Computed values

Y2Pd3ZnSi4 in P-4m2, #115 by LDA → V/N 16.3 A^3/atom
Fe3C in P6322, -2.25% biaxial strain in the (0001) plane by PET-OMat-S (machine-learned potential) → V/N 9.9 A^3/atom [experiment: unstrained Fe3C (Pnma): volume = 9.70 Å³/atom (300 K, diffraction)]
Ge5SSe3Te in R3m, R3m order with 21% unlike pairs by r²SCAN → V/N 23.9 A^3/atom
Ag8Ga in I4/mmm by GFN1-xTB (tight binding) → V/N 18.7 A^3/atom
TaNb6WC4 in P3m1, -0.5% biaxial strain in the (0001) plane by CHGNet 0.3.0 (machine-learned potential) → V/N 14.0 A^3/atom
Mo3S4 in R-3, #148 by r²SCAN → V/N 19.3 A^3/atom [experiment: volume = 18.99 Å³/atom (diffraction)]
tin(IV) sulfide in P42/nmc, #137 by HSE06+D3(BJ) → V/N 24.7 A^3/atom
α-zinc pyrovanadate, at 3 GPa by PBEsol → V/N 12.4 A^3/atom [experiment: Zn2V2O7 (C2/m) at ambient pressure: volume = 12.71 Å³/atom (diffraction)]
ordered Ga0.625Al0.375P in Amm2, #38 by MACE-MPA-0 (machine-learned potential) → V/N 20.8 A^3/atom
La4PtO8 in Cmmm, #65, at 6 GPa by r2SCAN+D3(BJ)-ATM → V/N 13.8 A^3/atom
Ti2Rh2ZnGa in C2/m, #12 by r²SCAN → V/N 15.0 A^3/atom
stannous oxide in Pca21, #29, +1.5% uniaxial strain along [100] by r2SCAN+rVV10 → V/N 19.2 A^3/atom [experiment: unstrained SnO (P4/nmm): volume = 17.48 Å³/atom (diffraction)]
In3GaSb4 in I-42m by PBEsol → V/N 33.0 A^3/atom
silicon dioxide in P6222, #180, -2.4% uniaxial strain along [0001] by non-SCC DFTB (tight binding) → V/N 13.0 A^3/atom [experiment: unstrained SiO2 (P6222): volume = 13.23 Å³/atom (diffraction)]
zircon scandium orthovanadate, +1.5% biaxial strain in the (110) plane by r²SCAN → V/N 11.9 A^3/atom [experiment: unstrained ScVO4 (I41/amd): volume = 11.79 Å³/atom (296 K, diffraction)]
SrGeS3 in Pm-3m, #221 by TM → V/N 21.4 A^3/atom
Cu3BiTe4 in P-43m, #215 by PBEsol → V/N 27.8 A^3/atom
Nb2MnIn in P4/mmm, #123 by MACE-MPA-0 (machine-learned potential) → V/N 17.5 A^3/atom
Hf3FeIr2 in P4/mmm, #123, +1.2% biaxial strain in the (001) plane by PBEsol → V/N 16.5 A^3/atom
Hf2MnCo3 in R-3m, #166, -0.5% biaxial strain in the (0001) plane by PBEsol → V/N 13.1 A^3/atom
VPt3Zn2 in P4/mmm, -0.8% biaxial strain in the (001) plane by r²SCAN → V/N 14.1 A^3/atom
ZrTaCr2C4 in R-3m by PBEsol → V/N 10.1 A^3/atom
manganese aluminium boride MAB phase in Cmmm, #65, -1.2% biaxial strain in the (100) plane by optPBE-vdW → V/N 8.9 A^3/atom [experiment: unstrained Mn2AlB2 (Cmmm): volume = 9.35 Å³/atom (diffraction)]
Fe3Ru4Si in I4/mmm, #139 by r²SCAN → V/N 12.8 A^3/atom
SrCuO6I in P-31c, -2% biaxial strain in the (0001) plane by PBEsol → V/N 13.4 A^3/atom
Sr2CdGeN in P21/m, #11 by r²SCAN → V/N 25.0 A^3/atom
ordered Mg0.75Zn0.25S in P-43m, #215 by MACE-MPA-0 (machine-learned potential) → V/N 22.4 A^3/atom
MgZnIn in C2/m by PET-OMAD-S (machine-learned potential) → V/N 20.4 A^3/atom
Ru2PtAl3 in P4/mmm, at 5 GPa by r²SCAN → V/N 13.2 A^3/atom
Nb2Se in P4/nmm, #129, -2% biaxial strain in the (001) plane by r2SCAN+D3(BJ) → V/N 18.3 A^3/atom [experiment: unstrained Nb2Se (C2/m): volume = 18.51 Å³/atom (diffraction)]
Pd6Au5In in P2/m, #10 by PBEsol → V/N 15.9 A^3/atom
MnAu5Sb in P4/mmm by r²SCAN → V/N 19.5 A^3/atom